cubic Hf3VN in Pm-3m, cubic was studied in TM, where its volume equals 16.7 Å³ per atom.

rhombohedral Sc4Pd3 in R-3m, rhombohedral was studied in SevenNet-0 (machine-learned potential), where its elastic constant C44 equals 18.69 GPa, its Poisson's ratio (Hill average) equals 0.421, its longitudinal speed of sound in a polycrystal equals 4.318 km/s, its transverse speed of sound in a polycrystal equals 1.596 km/s and its elastic Debye temperature equals 198.3 K.

Within r2SCAN, hexagonal UNiSb in P6_3/mmc, hexagonal (remark: doubtful) is found to have a formation energy of -0.32 eV per atom.

Within DD-r2SCANH, monoclinic C12H12O4 in C2/m, monoclinic (external pressure of 3 GPa) is found to have a computed smallest direct gap of 7.500 eV.

cubic ordered Mg1.75Cd0.25Si in P-43m, cubic was studied in r2SCAN, where its lattice constant a equals 6.330 Å, its density equals 2.585 g/cm³, its mean distance to the nearest neighbour equals 2.733 Å, its shortest distance from Si to its first shell of neighbours equals 2.716 Å and its longest distance from Si to its first shell of neighbours equals 2.767 Å.

Within PET-OMat-S (machine-learned potential), tetragonal LuPt2Al2 in P4/nmm, tetragonal (+2% uniaxial deformation along [110], cell otherwise fixed) is found to have an energy relative to the unstrained cell of 4.087 meV/atom and a uniaxial stress, positive in tension of 3.479 GPa.

tetragonal Ba2YFe3O8 in P4/mmm, tetragonal (-2.25% (100) biaxial strain) was studied in r2SCAN, where its volume equals 12.7 Å³ per atom.

orthorhombic Mo3Ru3Co2 in Pmm2, orthorhombic was studied in PBEsol, where its volume equals 13.4 Å³ per atom.

Within PBEsol, tetragonal MgRh4Al3 in P4/mmm, tetragonal is found to have a volume of 13.4 Å³ per atom.

Measurements on UPtSn (F-43m) find a volume of 24.14 Å³/atom (diffraction). Within r2SCAN, hexagonal UPtSn in P-62m, hexagonal is found to have a volume of 22.6 Å³ per atom.

Within r2SCAN, Ga2In5As2Sb5 in R3m (at 0.5 GPa) is found to have a change in volume of -0.916 %.

orthorhombic C3H7NO2Se in P2_12_12_1, orthorhombic was studied in r2SCAN+D3(BJ)-ATM, where its formation energy equals -0.45 eV per atom.

Within MS1, hexagonal NbAuIn in P6_3/mmc, hexagonal (keeping the NbAuAl lattice) is found to have a density of states within about 0.2 eV of the Fermi level of 0.649 states/eV per atom.

TaNb3Pt8 in Immm was studied in HSE06, where its formation energy equals -0.87 eV per atom.

trigonal V2MoO6 in P-31m, trigonal was studied in HSE03, where its computed band gap equals 0.00 eV.

Within rev-vdW-DF2+SOC, tetragonal Fe2CoAlC in P4/mmm, tetragonal (external pressure of 6 GPa) is found to have a density of states within about 0.2 eV of the Fermi level of 0.947 states/eV per atom, a largest spin moment on one atom of 0.326 μB and a largest orbital moment on one atom, in size of 0.005 μB.

pyrite-type GeN2 ([111] axis strained uniaxially by -3%) was studied in mBJ, where its onset of strong absorption (10 per μm) equals 4.922 eV, its reflectance at 589 nm equals 16.77 %, its refractive index at 589 nm equals 2.387, its extinction coefficient at 589 nm equals 0.000, its refractive index at 193 nm equals 3.130 and its extinction coefficient at 193 nm equals 0.479.

Within HSE06, Cu4Ge2Se3S3 in Pmm2 (Pmm2 order with 50% unlike pairs) is found to have a computed band gap of 0.00 eV.

Within r2SCAN, monoclinic Co2Ni3PtGe6 in Pm, monoclinic is found to have a volume of 13.3 Å³ per atom.

Within SOGGA, monoclinic C26H12Br4GaS14 in P2_1/m, monoclinic (+0.8% (001) biaxial strain) is found to have a density of states within about 0.4 eV of the Fermi level of 0.057 states/eV per atom.

orthorhombic Au3Ge in Imm2, orthorhombic was studied in rMS-RPBEl, where its formation energy equals 0.02 eV per atom.

triclinic ordered Mg0.25Hg0.25Zn0.5Te0.5Se0.5 in P1, triclinic was studied in r2SCAN, where its mean electron effective mass equals 0.12 electron masses.

triclinic C32H34N2O2S2 in P-1, triclinic (external pressure of 4.5 GPa) was studied in SCC-DFTB+LJ (tight binding) (remark: doubtful), where its mean electron effective mass equals 5.43 electron masses.

rhombohedral Cd6SnSSe6 in R3m, rhombohedral was studied in PBEsol (remark: without LO-TO splitting), where its highest zone-center phonon frequency equals 217 cm⁻¹.

Within MACE-MPA-0 (machine-learned potential), orthorhombic TiAu4 in Pnma, orthorhombic is found to have a volume of 17.5 Å³ per atom.

Within r2SCAN, orthorhombic Nb3Ru6AlNi2 in Immm, orthorhombic is found to have a volume of 14.1 Å³ per atom.

cubic Lu3ScSb4 in Pm-3m, cubic ([111] axis strained uniaxially by -3%) was studied in HSE06, where its computed band gap equals 0.00 eV.

Within PBEsol, monoclinic ZnFe2Se4 in C2/m, monoclinic is found to have a formation energy of -0.27 eV per atom.

Within HSE06, orthorhombic Fe7Co2Al3 in Immm, orthorhombic (67% unlike-species pairs, Immm ordering) is found to have a density of states within about 0.4 eV of the Fermi level of 0.353 states/eV per atom, a spin polarisation near the Fermi level of -35.58 % and a largest spin moment on one atom of 2.946 μB.

rhombohedral La2SeH4 in R-3m, rhombohedral was studied in vdW-DF-C09, where its computed band gap equals 1.93 eV.

triclinic C8H6ClN in P-1, triclinic was studied in HSE06+D3, where its volume equals 11.6 Å³ per atom.

Within rVV10, Zr2I5F in Amm2 is found to have a lowest optical phonon at the zone centre (negative if imaginary) of 39.14 cm⁻¹.